Q: What does PBE give for ordered K0.5Rb0.5Au (space group Fm-3m) (biaxially strained by -1.6% in the (001) plane)?
A: The volume per atom is 34.1 Å3/atom.

Task: estimate the MACE-MPA-0 (machine-learned potential) result for Zr$_3$TaC$_4$ (space group P-6m2, hexagonal).
Answer: volume per atom 14.6 Å3/atom

Task: estimate the PBEsol result for ScSbO$_4$ (space group I-4, tetragonal).
Answer: volume per atom 26.4 Å3/atom

Q: What does PBE give for NbTa$_5$ (space group Pmmm, orthorhombic)?
A: The volume per atom is 18.6 Å3/atom.

Q: What does PBE+D3(BJ) give for Al8Se5S3 (space group P3m1) (remark: doubtful)?
A: The volume per atom is 23.3 Å3/atom.

Q: What does PBEsol give for NiCo$_3$Si$_8$ (space group Pm-3m, cubic)?
A: The volume per atom is 12.6 Å3/atom.

Task: estimate the optB88-vdW result for SnGeO$_4$ (space group I4$_1$/a, tetragonal).
Answer: volume per atom 11.0 Å3/atom

Task: estimate the PBE result for CuPt-ordered AlGaAs$_2$ (+3.6% biaxial strain parallel to (0001)).
Answer: volume per atom 25.0 Å3/atom

Experiment gives SnP3 (R-3m) at ambient pressure a volume of 20.65 Å³/atom (diffraction).
Task: estimate the PET-MAD-S 1.6 (machine-learned potential) result for tin triphosphide (space group R-3m, rhombohedral) (P = 8 GPa).
Answer: volume per atom 18.4 Å3/atom

Q: What does SevenNet-0 (machine-learned potential) give for cadmium metastannate (space group R3c, rhombohedral)?
A: The volume per atom is 13.0 Å3/atom.

Task: estimate the LDA result for WTeO$_3$Se$_3$ (space group Cmm2, orthorhombic) (P = 3 GPa).
Answer: volume per atom 23.3 Å3/atom

Task: estimate the PBEsol result for ZrHfPb$_3$O$_7$ (space group I4mm, tetragonal).
Answer: volume per atom 15.0 Å3/atom